Task: estimate the DFT-LDA result for monoclinic Al2S3 (space group Cc).
Answer: calculated E_g (direct) 2.743 eV
As measured, Al2S3 (α, P61) has a band gap of 4.1 eV (300 K).

Task: estimate the HSEsol result for a sheet of NaSbSeTe (+2.4% uniaxial strain along a shortest lattice vector).
Answer: calculated E_g (direct) 0.512 eV

Task: estimate the PBE+D3(BJ) result for rhombohedral Mo2Ta2O11 (space group R-3m) (+0.75% uniaxial strain along [11-20]).
Answer: calculated E_g (direct) 2.616 eV

Task: estimate the HSE06 hybrid DFT result for trigonal ZrSi5C6 (space group P3m1).
Answer: calculated E_g (direct) 1.304 eV

Q: What does DFT (PBE) give for rhombohedral ZnCdO2 (space group R3m) (at 8 GPa) (remark: doubtful: the gap is so narrow that the bands may be crossed or inverted)?
A: The calculated E_g (direct) is 0.041 eV.

Task: estimate the HSE06@PBE result for cubic RbGeI3 (space group Pm-3m) (at 1.5 GPa).
Answer: calculated E_g (direct) 0.853 eV

Q: What does PBE0@PBE give for cubic SnBaO3 (space group Pm-3m)?
A: The calculated E_g (direct) is 3.760 eV.
When SnBaO3 (Pm-3m) is measured, the smallest direct gap is 3.57 eV (cubic perovskite, single crystal, 300 K, STEM-EELS).

Task: estimate the TPSS result for trigonal WSeTe (space group P-3m1).
Answer: calculated E_g (direct) 1.299 eV